Simulation summary

* indium oxide (space group C2/m, no. 12), +2% biaxial strain in the (100) plane, other dimensions held: PBEsol electron band mass 0.14 mₑ [experimental value: unstrained In2O3 (Ia-3): electron mass = 0.3 m_e (density-of-states)]
* BP (space group F-43m), on the lattice of BAs: PBE+D3 electron band mass 0.32 mₑ [experimental value: unstrained BP (zincblende, F-43m): electron mass = 0.67 m_e (300 K)]
* TiSi2GeO8 (space group P-1, no. 2), on the lattice of SnSi2GeO8: PBEsol (remark: doubtful) electron band mass 1.81 mₑ
* In2AlN3 (space group P3m1, no. 156), -2% biaxial strain in the (0001) plane: PBEsol+D3 (remark: doubtful: the gap is so narrow that the bands may be inverted) electron band mass 0.07 mₑ
* AlB2N3 (space group Fmm2, no. 42): vdW-DF-cx electron band mass 0.59 mₑ
* SiGe3O8 (space group Immm, no. 71), -3% biaxial strain in the (001) plane: PBE electron band mass 0.31 mₑ
* TaNbSe2S2I4, sheet, +0.75% uniaxial strain in its plane, at right angles to a shortest lattice vector: PBE (remark: doubtful) electron band mass 1.02 mₑ
* CsNaCl2 (space group R-3m, no. 166): r2SCAN electron band mass 0.43 mₑ
* SnSi4C5 (space group P3m1, no. 156): GFN1-xTB (tight binding) electron band mass 0.75 mₑ
* BaSrZr2O6 (space group Fm-3m, no. 225): PBEsol electron band mass 0.49 mₑ
* K6Si2O7 (space group P2_1/c, no. 14), +2.4% uniaxial strain along [010]: LDA electron band mass 0.46 mₑ
* silver sulfide (space group Pn-3m, no. 224): PBE+D3 (remark: doubtful) electron band mass 0.35 mₑ [experimental value: Ag2S (P21/c): electron mass = 0.45 m_e]
* cubic barium titanate (space group Pm-3m, no. 221), +2.4% biaxial strain in the (001) plane, other dimensions held: PW91 electron band mass 0.64 mₑ [experimental value: BaTiO3 (P4mm): electron mass = 6.5 m_e (n-type)]
* Sb4Se5S, sheet, -0.8% uniaxial strain in its plane, at right angles to a shortest lattice vector: PBEsol electron band mass 0.25 mₑ
* CdGeSb2Se5 (space group P3m1), +0.5% biaxial strain in the (0001) plane: rev-vdW-DF2 (remark: doubtful: the gap is so narrow that the bands may be inverted) electron band mass 0.15 mₑ
* Sc2Ge2Te5 (space group P-3m1, no. 164): LDA electron band mass 0.44 mₑ
* MoSSe (space group P-6m2), +3% uniaxial strain along [11-20]: LDA electron band mass 0.60 mₑ
* ZrHfO4 (space group P4/mmm, no. 123), on the lattice of ZrTiO4: PBEsol electron band mass 0.78 mₑ
* BaAl2HfO6 (space group P4/mmm): revPBE electron band mass 0.55 mₑ
* CdZnSSe (space group P3m1, no. 156): TASK electron band mass 0.20 mₑ
* B6N5P (space group R3), -1.2% biaxial strain in the (0001) plane: GFN1-xTB (tight binding) (remark: doubtful) electron band mass 3.91 mₑ
* Sb4S3Te3, sheet, +2% biaxial strain in its plane: PBE+D3(BJ) electron band mass 0.15 mₑ
* yttrium scandate (space group P3m1, no. 156): WC electron band mass 0.96 mₑ
* Ga4Al3N7 (space group R3m, no. 160): mBJ electron band mass 0.29 mₑ
* SnGe3Si2N8 (space group Pm, no. 6), +2.25% shear strain between [001] and [010]: r2SCAN+rVV10 electron band mass 0.31 mₑ
* Sn2Ge2Se3Te (space group Pm, no. 6), +1.6% uniaxial strain along [010], other dimensions held: rev-vdW-DF2 electron band mass 0.29 mₑ
* glaserite-type K3NaCr2O8, +3% uniaxial strain along [0001], other dimensions held: r2SCAN (remark: doubtful) electron band mass 5.40 mₑ
* MgLaLuO4 (space group I4mm, no. 107), at 6 GPa: MS2 electron band mass 0.52 mₑ
* Mg4Se3Te (space group P3m1, no. 156): PBEsol electron band mass 0.19 mₑ
* KF (space group Fm-3m), at 5 GPa: PBEsol electron band mass 0.52 mₑ
* TaNbO5 (space group P21/m), at 16 GPa: PBE electron band mass 0.54 mₑ
* Ba3HfTi2O9 (space group Amm2): PBE+U electron band mass 0.85 mₑ